First-principles data

V3MoN2 in P3m1
functional: PET-MAD-S 1.6 (machine-learned potential)
remark: without LO-TO splitting
highest phonon wavenumber at q = 0 (without LO–TO splitting): 615 cm-1

CrOs3 in Pmmn
functional: DFT-PBEsol
B_0: 391 GPa

AgAlSe2 in P-4m2, +3% biaxial strain in the (001) plane, other dimensions held
functional: DFT-r2SCAN
calculated band gap: 1.1 eV
lab value: unstrained AgAlSe2 (chalcopyrite, I-42d): band gap = 2.55 eV

Fe5Co2Ni in I4/mmm, +1% biaxial strain in the (001) plane
functional: DFT-r2SCAN
density of states within about 0.2 eV of the Fermi energy: 0.581 states/eV per atom
DOS spin polarization near E_F: -55.42 %
maximum atom-resolved spin moment: 3.004 μ_B
strain energy per atom: 1.621 meV per atom
avg. in-plane stress (+ = tension): 2.650 GPa

YNi3B2 in P6/mmm
functional: DFT-PBEsol
density of states within about 0.2 eV of the Fermi energy: 0.613 states/eV per atom
G_H: 98.85 GPa
Young's modulus E in the Hill approximation: 255.3 GPa
elastic constant C11: 317.1 GPa
elastic constant C12: 129.1 GPa
elastic constant C13: 160.1 GPa

Pd2CuSn in Pmmn
functional: r2SCAN-L
density of states within about 0.4 eV of the Fermi energy: 0.381 states/eV per atom

La2Se2HF in P-6m2
functional: DFT-PBEsol
B_0: 83 GPa

Hf3VC3N in R3m
functional: DFT-r2SCAN
remark: doubtful
enthalpy of formation: -1.2 eV atom⁻¹

dimorphite (As4S3), at 0.5 GPa
functional: rev-vdW-DF2
m_e*: 0.77 m_e

AcCuTeO6 in P312
functional: SevenNet-l3i5 (machine-learned potential)
B_0: 116 GPa

VAg2 in C2/m
functional: DFT-r2SCAN
density ρ: 8.966 g/cm^3
a-axis lattice constant: 4.994 angstrom
b-axis length: 8.512 angstrom
c-axis lattice parameter: 5.044 angstrom
lattice parameter β (conventional cell): 112.8 degrees
⟨d⟩ from the Ag site to its 12 NNs: 2.874 angstrom

Pd4Cu3Ga in Fmmm
functional: rMS-RPBEl
calculated band gap: 0.0 eV

Ta2WSi2C5 in P3m1
functional: DFT-HSE06
remark: doubtful: it includes the strain energy of another functional's geometry
enthalpy of formation: 0.1 eV atom⁻¹

BaMgF4 in Cmcm, +3% uniaxial strain along [010]
functional: DFT (LDA)
calculated minimum direct band gap: 6.670 eV
lab value: unstrained BaMgF4 (Cmc21): optical gap = 9.5 eV (absorption onset from transmission and excitation spectra)

C18H8N4O2 in C2/m, at 2 GPa
functional: HSE06+D3
average volume per atom: 9 Å³ per atom
lab value: C18H8N4O2 (C2/m) at ambient pressure: volume = 10.04 Å³/atom (296 K, diffraction)

La4CoAg2 in C2/m, at 6 GPa
functional: r2SCAN+SOC
density of states within about 0.2 eV of the Fermi energy: 0.867 states/eV per atom

In2Au4SbBi in Cmme
functional: DFT-PBEsol
average volume per atom: 23 Å³ per atom

HoMn2 in Fd-3m
functional: DFT-PBEsol
enthalpy of formation: 0.2 eV atom⁻¹

Mg3Hg3Se5Te in P3m1
functional: r2SCAN0
calculated minimum direct band gap: 0.977 eV

HfZr2STe5 in Cm, +1% biaxial strain in the (001) plane
functional: DFT (LDA)
density of states within about 0.2 eV of the Fermi energy: 0.248 states/eV per atom

Be2Zn3S3Te2 in R3m
functional: MACE-MPA-0 (machine-learned potential)
min. optical phonon freq. at Γ (imag. as negative): 32.34 cm-1

InGeS3 in C2/m, at 1 GPa
functional: evGW0@r2SCAN
calculated minimum direct band gap: 2.334 eV

Bi2Te3 in C2/m, at 2 GPa
functional: rev-vdW-DF2
density of states within about 0.2 eV of the Fermi energy: 0.082 states/eV per atom

Cd4ZnS5 in R3m
functional: DFT-r2SCAN
enthalpy of formation: -0.8 eV atom⁻¹

HfSi6C3Ge4 in Cm
functional: DFT-PBEsol
average volume per atom: 15 Å³ per atom

CdH12TeO9 in R3, on the lattice of MgH12TeO9
functional: G0W0+BSE
exciton binding energy (lowest direct state): 1.394 eV
energy of the lowest optically active exciton: 5.649 eV
refractive index at λ = 589 nm from the Bethe–Salpeter equation: 1.727

Ni3PtCu4 in P2/m
functional: DFT-r2SCAN
average volume per atom: 12 Å³ per atom

Mo2ReSnS8 in Pmm2, Pmm2 order with 0% unlike pairs
functional: r2SCAN+D3(BJ)
a-axis lattice constant: 3.221 angstrom
b-axis length: 12.18 angstrom
c-axis lattice parameter: 5.809 angstrom
density ρ: 5.491 g/cm^3
mean distance to the closest neighbouring atom: 2.412 angstrom

K4InBrCl4 in Cm, +2.4% biaxial strain in the (001) plane, other dimensions held
functional: DFT-PBEsol
calculated band gap: 3.1 eV

MgZn5S4Se2 in P3m1, at 2 GPa
functional: DFT-r2SCAN
average volume per atom: 21 Å³ per atom

Ag5Ni3 in P2/m
functional: N12
average volume per atom: 15 Å³ per atom

C14H8N2 in P21, at 1.5 GPa
functional: rVV10
remark: doubtful: this method may have relaxed the cell to another structure than the given one
calculated minimum direct band gap: 2.453 eV